Computed values

| Crystal | Symmetry | Case | Method | Volume [Å³ per atom] | experiment |
|---|---|---|---|---|---|
| NaPb3 | Pm-3m | - | DFT-r2SCAN | 29.2 | volume 28.93 Å³/atom (diffraction) |
| orthorhombic ruthenium diboride (RuB2) | Fddd | - | PET-OMAD-S (machine-learned potential) | 8.8 | RuB2 (Pmmn): volume 8.97 Å³/atom (diffraction) |
| wurtzite zinc sulfide | - | -2% uniaxial strain along [0001] | Stillinger-Weber (force field) | 19.7 | unstrained ZnS (P63mc): volume 19.81 Å³/atom (diffraction) |
| beta-LiAl | Fd-3m | -1% biaxial strain in the (001) plane | DFT-r2SCAN | 15.8 | - |
| tetragonal W2TaMo | P4/mmm | - | DFT-r2SCAN | 16.3 | - |
| tetragonal SnCs2Br2Cl4 | I4/mmm | - | optB88-vdW | 32.6 | - |
| fcc calcium | - | -4.5% biaxial strain in the (001) plane | DFT-PBEsol | 38.9 | unstrained Ca (Fm-3m): volume 43.93 Å³/atom (298 K, diffraction) |
| ScP2 | P6/mmm | - | DFT-r2SCAN | 16.7 | - |
| tetragonal PtRuHfSi2 | I-4m2 | - | PET-OMAD-S (machine-learned potential) | 15.2 | - |
| zinc-blende AlP | F-43m | - | DFT-PBEsol | 20.4 | - |
| w-boron nitride | P6_3mc | at 10 GPa | DFT-PBEsol | 5.7 | BN (F-43m) at ambient pressure: volume 5.91 Å³/atom (diffraction) |
| tetragonal IrRuWTi | P4mm | - | MACE-MPA-0 (machine-learned potential) | 15.0 | - |
| hexagonal rhenium diboride | P6_3/mmc | -0.5% uniaxial strain along [0001] | DFT-PBEsol | 9.0 | unstrained ReB2 (P63/mmc): volume 9.08 Å³/atom (diffraction) |
| rock-salt PbSe | Fm-3m | - | DFT-PBE | 29.9 | volume 28.67 Å³/atom (298 K, diffraction) |
| cubic Laves phase Rh2La | - | - | DFT-PBE | 19.1 | volume 18.63 Å³/atom (diffraction) |
| trigonal AlBPSb | P3m1 | at 3 GPa | PET-MAD-S 1.6 (machine-learned potential) | 18.9 | - |
| alpha-scandium | - | at 1.5 GPa | DFT-PBE | 24.0 | Sc (P63/mmc) at ambient pressure: volume 24.81 Å³/atom (diffraction) |
| hexagonal PtIr | P-6m2 | - | DFT-PBE | 15.1 | - |
| aluminum arsenide (AlAs) | - | +0.5% uniaxial strain along [001] | DFT-r2SCAN | 22.9 | unstrained AlAs (F-43m): volume 22.67 Å³/atom (diffraction) |
| magnesium oxide (MgO) | - | - | SevenNet-l3i5 (machine-learned potential) | 9.6 | volume 9.34 Å³/atom (diffraction) |
| rock-salt RbI | Fm-3m | - | DFT-PBEsol | 48.6 | volume 49.47 Å³/atom (diffraction) |
| platinum (Pt) | - | +1.5% biaxial strain in the (001) plane | DFT-PBE | 15.7 | unstrained Pt (Fm-3m): volume 15.09 Å³/atom (diffraction) |
| alpha-germanium telluride | R3m | at 1 GPa | SCAN | 26.0 | GeTe (Fm-3m) at ambient pressure: volume 27.27 Å³/atom (diffraction) |
| α-nickel(II) sulfide | P6_3/mmc | at 5 GPa | SevenNet-0 (machine-learned potential) | 12.8 | NiS (P63/mmc) at ambient pressure: volume 13.71 Å³/atom (300 K, diffraction) |